Calculated properties

Formula & Symmetry & System & Theory & Remark & Result & measured \\
\hline
rutile SnO$_{2}$ & - & (001) slab, 8.0 Å thick film & DFT-PBEsol & - & electron affinity χ 5.90 eV & SnO2 (P42/mnm): electron affinity 4.8 eV \\
BaCP2 & R-3m & (10-10) surface, 7.5 Å film & DFT-PBE & doubtful: it includes the strain energy of another functional's geometry & surface energy γ 0.17 J/m^2 & - \\
MgSnSSe & R3m, No. 160 & (11$\bar{2}$0) slab, 7.8 Å thick film & DFT (LDA) & - & average nearest-neighbor distance ⟨d$_{NN}$⟩ 2.513 angstrom; film thickness t from the outermost nuclear positions 6.475 angstrom; smallest interatomic separation 2.438 angstrom & - \\
D023 ZrAl$_{3}$ & I4/mmm, No. 139 & Ta$_{Zr}$ center, dopant: Ta, 25% & DFT (LDA) & - & near-Fermi-level density of states (DOS, window half-width ≈ 0.4 eV) 0.280 states/eV per atom & - \\
CsCaBr$_{3}$ & P6$_{3}$/mmc, No. 194 & (10$\bar{1}$0) slab, 6.7 Å thick film & DFT (r2SCAN) & - & electron affinity χ 1.36 eV & - \\
ordered Ta$_{0.5}$Nb$_{0.5}$C & P$\bar{6}$m2, No. 187 & (11$\bar{2}$0) slab, 7.4 Å thick film & DFT-PBEsol & doubtful: it includes the strain energy of another functional's geometry & surface energy γ 2.59 J/m^2 & - \\
Y2ScAlO6 & R-3 & neutral Sc vacancy, 40-atom cell & DFT-PBEsol & - & total spin magnetic moment of the cell 3 μ_B; maximum atom-resolved spin moment 0.275 μ_B & - \\
Fe$_{3}$Ni$_{2}$ & Immm, No. 71 & - & vdW-DF-cx & - & magnetic moment 1.80 Bohr magnetons per atom & Fe0.6Ni0.4 (alloy, Fm-3m): saturation moment per atom 1.673 μB (5 K, SQUID magnetometry) \\
ordered GeAs$_{0.5}$P$_{0.5}$ & Cm, No. 8 & freestanding sheet, 1-layer slab & r2SCAN+D3(BJ) & - & valence band maximum below the vacuum level 5.65 eV & - \\
TiSiO$_{4}$ & P2$_{1}$, No. 4 & (001) slab, 4.8 Å thick film & AM05 & - & calculated E$_{g}$ (direct) 1.090 eV & - \\
InGaAl2S6 & R3 & - & r2SCAN+D4 & - & calculated band gap 2.27 eV & - \\
TlBiSeTe & R3m & - & HSEsol & - & calculated band gap 0.25 eV & - \\